Ca₂PbWO₆ in C2/c by r2SCAN+U → V/N 14.5 Å³/atom
Ti5FeGe2 in P-4m2 by DFT-PBEsol → V/N 14.4 Å³/atom
Cr₂Pt₅Al in Cmmm by DFT-PBE → V/N 14.9 Å³/atom
GaSiBr₃ in P2/m by r2SCAN+rVV10 → V/N 30.2 Å³/atom
EuGa2 in P63/mmc by DFT-PBE → V/N 22.6 Å³/atom; vs measured: EuGa2 (Imma): volume = 22.42 Å³/atom (diffraction)
CdTi2Se4 in Fd-3m by DFT-r2SCAN → V/N 23.8 Å³/atom
MgGe3O6 in R-3 by DFT-r2SCAN → V/N 11.9 Å³/atom
ScC2O4Cl3 in C2/m by r2SCAN+rVV10 → V/N 19.2 Å³/atom
MgNb₂N₄ in P4₁2₁2 by DFT-r2SCAN → V/N 12.3 Å³/atom
Sc₂Cu₃Sn₃ in P6₃/mcm, spin polarization neglected by DFT-r2SCAN → V/N 19.8 Å³/atom
orthorhombic RbClO₄ by r2SCAN+rVV10 → V/N 15.9 Å³/atom; vs measured: volume = 16.82 Å³/atom (diffraction)
NaSr₃BiO₆ in R3̄c by DFT-r2SCAN → V/N 15.3 Å³/atom
TcSb₂ in Pnnm by r2SCAN+rVV10 → V/N 22.2 Å³/atom
AgInW2O8 in P2/c by DFT-HSE06 → V/N 12.8 Å³/atom; vs measured: volume = 12.95 Å³/atom (diffraction)
AgAl₃Te₅ in Cc by DFT-r2SCAN → V/N 31.5 Å³/atom
PaO₂H in Fm3̄m by DFT-r2SCAN → V/N 9.9 Å³/atom